Simulation summary

high-temperature clinopyroxene LiCrSi2O6
functional: r²SCAN+rVV10
cell volume per atom: 10.1 Å³/atom
experiment: volume = 10.15 Å³/atom (335 K, diffraction)

SrMgSi in Pnma
functional: DFT (r2SCAN)
cell volume per atom: 25.4 Å³/atom

tetragonal Ba2Ag3O4Br2 in #139
functional: rev-vdW-DF2
cell volume per atom: 22.2 Å³/atom

hexagonal U3MnSb5 in #193
functional: DFT (r2SCAN)
cell volume per atom: 25.7 Å³/atom

cubic Na2MgRhH6 in #225
functional: DFT (r2SCAN)
cell volume per atom: 10.0 Å³/atom

tetragonal CoAlSi in #139
functional: DFT (r2SCAN)
cell volume per atom: 13.5 Å³/atom

monoclinic K5As2O4(N3)3 in #8
functional: r²SCAN+rVV10
cell volume per atom: 17.5 Å³/atom

Sr2UF8 in I4/mmm
functional: r²SCAN+rVV10
cell volume per atom: 17.0 Å³/atom

monoclinic MnFeOF4 in #15
functional: r²SCAN+U
cell volume per atom: 11.7 Å³/atom

V3Cr2B2C3 in Cmmm
functional: DFT (r2SCAN)
cell volume per atom: 8.7 Å³/atom

hexagonal Gd3Si5B in #189
functional: DFT-PBE
cell volume per atom: 18.0 Å³/atom

monoclinic Li2FeF4 in #12
functional: r²SCAN+U
cell volume per atom: 10.7 Å³/atom